compound; symmetry; system; theory; V/N [Å^3/atom]; experiment
NbSnS4; P2/m; under an applied pressure of 4 GPa; PBE+D3(BJ); 19.4; -
Na8IrPtO8; P4/m; -; PBEsol; 13.2; -
CoIr2NiSi4; Pm; -; PBE; 13.4; -
ordered MoSe0.25Te1.75; Pm; (001)-plane biaxial strain: -1.5%; rev-vdW-DF2; 24.2; -
CSi9; R3m; -; PET-MAD-S 1.6 (machine-learned potential); 18.1; -
AlB2-type niobium diboride; P6/mmm; uniaxial strain ∥ [1-100]: +1%; PBEsol; 9.1; -
CoNi3Si8; P4/mmm; -; SevenNet-l3i5 (machine-learned potential); 13.2; -
ordered MoSe1.5Te0.5; P3m1; -; PBE+D3(BJ); 20.8; -
MoCoB; Pnma; +0.5% biaxial strain in the (010) plane; PBE; 10.3; unstrained MoCoB (Pnma): volume = 10.26 Å³/atom (diffraction)
ordered GeS0.5Te0.5; Cm; (100)-plane biaxial strain: -0.75%; PW91; 24.4; -
ordered Mo0.5W0.5O3; P4/mmm; (001)-plane biaxial strain: +1.5%; r2SCAN; 14.0; -
CoPt2RuSi4; Pm; under an applied pressure of 4.5 GPa; MACE-MPA-0 (machine-learned potential); 13.8; -
BaTiO2S; P4/mmm; -; PBEsol; 15.9; -
AgLiO; Pmmm; under an applied pressure of 2.5 GPa; PBEsol; 11.4; -
B20 PtAl; P213; under an applied pressure of 12 GPa; EAM (force field); 14.3; -
ordered GaSe0.25S0.75; P3m1; -; PET-MAD-S 1.6+D3(BJ) (machine-learned potential); 22.1; -
YAlSe3; Imma; -; PBEsol; 22.9; -
calcium titanate (CaTiO3); Amm2; -; PBEsol; 11.5; CaTiO3 (Pnma): volume = 11.17 Å³/atom (diffraction)
ordered Al0.5Ga0.5P; P-4m2; -; PBE; 20.9; -
tetragonal bismuth ferrite; -; -; rev-vdW-DF2; 13.1; BiFeO3 (R3c): volume = 12.46 Å³/atom (298 K, diffraction)
Mg23Eu6Si; Fm-3m; -; PBE+U; 27.2; -
CoCuAl2; Fm-3m; -; PBEsol; 12.0; -
tin dioxide (SnO2); I4/m; uniaxial strain ∥ [001]: -0.8%; PET-OMat-S (machine-learned potential); 15.7; unstrained SnO2 (P42/mnm): volume = 11.97 Å³/atom (diffraction)
Sn2Si3Ge5; R3m; -; PET-MAD-S 1.6 (machine-learned potential); 24.2; -